Calculated properties

| Compound | Space group | Theory | Volume [Å3/atom] | lab value |
|---|---|---|---|---|
| cesium perchlorate (CsClO4) | R3m | hybrid DFT (HSE06) | 20 | CsClO4 (F-43m): volume 21.01 Å³/atom (diffraction) |
| Co10Ge3O16 | R-3m | r2SCAN+U+rVV10 | 10 | volume 10.18 Å³/atom (295 K, diffraction) |